Formula  Symmetry  System  observed  Method  Calculated band gap [eV]
LiI  Fm-3m  (110) surface, 8.4 Å film  bulk LiI (NaCl structure, Fm-3m): band gap 6.1 eV  hybrid DFT (HSE06)  4.75
Cu1 Pd1 (10-10)  R-3m, rhombohedral  slab thickness = 9.3 Å  bulk Cu1 Pd1 (Pm-3m): band gap 0 eV (metallic, no gap)  DFT-PBEsol  0.00
C7NH3Se  P1, triclinic  -  -  rVV10  1.48
Ni3 P1 (001)  Cmcm, orthorhombic  slab thickness = 16.4 Å  bulk Ni3 P1 (I-4): band gap 0 eV (a metal, no gap)  hybrid DFT (HSE06)  0.00
Dy3PdIn5  P-62m  -  -  hybrid DFT (HSE06)  0.00
Au1 Ni1 Pd1 Ti1  -  (100)-cut slab, approximately 8 Å thick  -  hybrid DFT (HSE06)  0.00
Mo1 Ta1 W1 (100)  I4mm, tetragonal  slab thickness = 12.7 Å  -  hybrid DFT (HSE06)  0.00
Mo2 N3 (010)  Cm, monoclinic  slab thickness = 8.5 Å  -  DFT (r2SCAN)  0.00
Ga2 Pd2 Y1 Zn1 (11-20)  P-3m1, trigonal  slab thickness = 6.4 Å  -  hybrid DFT (HSE06)  0.00
C2 Ge1 In1 Mo4  P-6m2, hexagonal  -  -  DFT-PBEsol  0.00
N3 Sc1 Y2  P-3m1, trigonal  -  -  HSEsol  0.90
Ba1 Se3 (001)  Cmcm, orthorhombic  slab thickness = 11.7 Å  bulk Ba1 Se3 (P-421m): band gap 1.6 eV (powder, optical absorption edge)  hybrid DFT (HSE06)  1.51